RbSn2(PO4)3 (R-3): calculated and measured properties

Volume
- calculated, r²SCAN: 13.43 Å³/atom
- calculated, PBEsol: 13.51 Å³/atom
- calculated, PET-MAD-S 1.6 (machine-learned potential): 13.4 Å³/atom
- calculated, MACE-MPA-0 (machine-learned potential): 14.14 Å³/atom
- lab: 13.39 Å³/atom (293 K, diffraction)

Lattice constant a
- calculated, PBEsol: 8.359 Å
- calculated, r²SCAN: 8.334 Å
- lab: 8.34 Å (NASICON type, single crystal, 298 K, single-crystal X-ray diffraction)

Density
- calculated, r²SCAN: 4.176 g/cm³
- lab: 4.187 g/cm³ (NASICON type, single crystal, 298 K, X-ray density, single-crystal X-ray diffraction)

Lattice constant c
- calculated, PBEsol: 24.12 Å
- calculated, r²SCAN: 24.11 Å
- lab: 24.007 Å (NASICON type, single crystal, 298 K, single-crystal X-ray diffraction)